Calculated properties

1. Ca2SiB2O7 in P21/c: r²SCAN atomic volume 10.2 Å³ per atom [experimental value: Ca2SiB2O7 (P-421m): volume = 10.19 Å³/atom (diffraction)]
2. PdSeS in P21/c, #14: vdW-DF3-opt2 atomic volume 20.3 Å³ per atom
3. EuRhSb in Pnma, #62: r²SCAN atomic volume 22.6 Å³ per atom
4. ZrSnO4 in P2/c, #13: r²SCAN atomic volume 12.2 Å³ per atom
5. Li3RhSi in R-3m, #166: r2SCAN+rVV10 atomic volume 13.3 Å³ per atom
6. Ti5CrSb2 in I4/mcm, #140: r²SCAN atomic volume 17.7 Å³ per atom
7. ZnCrS2 in I212121, #24: r2SCAN+rVV10 atomic volume 19.8 Å³ per atom
8. K2Ba2V3F12 in P3, #143: r2SCAN+rVV10 atomic volume 14.3 Å³ per atom
9. SrFeTeO6 in C2, #5: r2SCAN+U atomic volume 13.7 Å³ per atom
10. KGaF4 in Cmcm, #63: r²SCAN atomic volume 14.7 Å³ per atom [experimental value: KGaF4 (Pnma): volume = 14.56 Å³/atom (diffraction)]
11. Rb3LiBe4As4 in P-3m1: r2SCAN+rVV10 atomic volume 21.7 Å³ per atom
12. Ta4Co in P213, #198: PBE atomic volume 16.9 Å³ per atom
13. anti-CdCl2-type Cs2O in R-3m: r2SCAN+rVV10 atomic volume 31.9 Å³ per atom [experimental value: volume = 33.10 Å³/atom (diffraction)]
14. NaCoF3 in R-3c, #167: r2SCAN+U atomic volume 12.0 Å³ per atom [experimental value: NaCoF3 (Pnma): volume = 11.83 Å³/atom (293 K, diffraction)]
15. Ba2Bi in I4/mmm, #139: r²SCAN atomic volume 45.5 Å³ per atom
16. CaRu3B2 in P6/mmm, #191: PBEsol atomic volume 12.9 Å³ per atom
17. CePt2SiP in P4/nmm, #129: PBE atomic volume 17.9 Å³ per atom
18. TiPdAl in Cmcm: PBE atomic volume 15.9 Å³ per atom
19. Cs2AgGaF6 in Fm-3m: r2SCAN+rVV10 atomic volume 16.6 Å³ per atom
20. Y3Mn5O12 in Pm, #6: r²SCAN atomic volume 10.8 Å³ per atom
21. ZnMn3Fe2O8 in Imm2, #44: r2SCAN+U atomic volume 11.0 Å³ per atom
22. ZrAu4 in I4/m, #87: PBE atomic volume 18.4 Å³ per atom
23. Y5Rh9Al2B2 in R-3m, #166: r²SCAN atomic volume 16.2 Å³ per atom
24. Nb3CN2 in P63/mcm, #193: r²SCAN atomic volume 10.8 Å³ per atom